Q: What does PET-OMat-S (machine-learned potential) give for O1 Sn1 in Fm-3m?
A: The bulk modulus B is 99 GPa.
When O1 Sn1 (P4/nmm) is measured, the bulk modulus is 35 GPa (powder, energy-dispersive X-ray diffraction under pressure).

Task: estimate the r²SCAN+D3(BJ) result for Ge1 S1 Se1 in P3m1.
Answer: bulk modulus B 40 GPa

Task: estimate the SevenNet-0 (machine-learned potential) result for Ba6 Ge1 O2 Sn1 in P4/mmm.
Answer: bulk modulus B 38 GPa

Task: estimate the PBEsol result for half-Heusler TiNiSn in F-43m.
Answer: bulk modulus B 138 GPa
Measurements on TiNiSn (F-43m) find a bulk modulus of 124.9 GPa.

Task: estimate the PET-OMat-S (machine-learned potential) result for Hg1 S2 Zn1 in P3m1.
Answer: bulk modulus B 57 GPa

Q: What does MACE-MPA-0 (machine-learned potential) give for Mg1 O1?
A: The bulk modulus B is 148 GPa.
As measured, Mg1 O1 (Fm-3m) has a bulk modulus of 162 GPa (300 K).

Task: estimate the PET-OMat-S (machine-learned potential) result for Al3 Ga3 In2 N8 in Pm.
Answer: bulk modulus B 159 GPa

Q: What does SevenNet-0 (machine-learned potential) give for C8 Nb1 Si7 in P3m1?
A: The bulk modulus B is 205 GPa.

Q: What does PET-OMat-S (machine-learned potential) give for Be4 Pd1 Zn1 in F-43m?
A: The bulk modulus B is 142 GPa.

Q: What does MACE-MPA-0 (machine-learned potential) give for Au2 Cu2 In1 Sb1 in I4mm?
A: The bulk modulus B is 81 GPa.

Task: estimate the SevenNet-0 (machine-learned potential) result for B3 Ti1 W1 in Cmcm.
Answer: bulk modulus B 292 GPa

Q: What does PBE+D3(BJ) give for Mo3 S8 W1 in Pmm2?
A: The bulk modulus B is 62 GPa.

Q: What does PBEsol give for Cd1 O1 in Fm-3m (remark: doubtful)?
A: The bulk modulus B is 147 GPa.
In the lab, it shows a bulk modulus of 147 GPa (powder, high-pressure X-ray diffraction).

Q: What does LDA give for Cl2 I1 Rb3 in P-6m2?
A: The bulk modulus B is 19 GPa.

Q: What does LDA give for Cd1 Pb1 Se1 Te1 in R3m?
A: The bulk modulus B is 60 GPa.

Task: estimate the PET-OMat-S (machine-learned potential) result for Ca1 O4 Pb1 V1 in I4mm.
Answer: bulk modulus B 116 GPa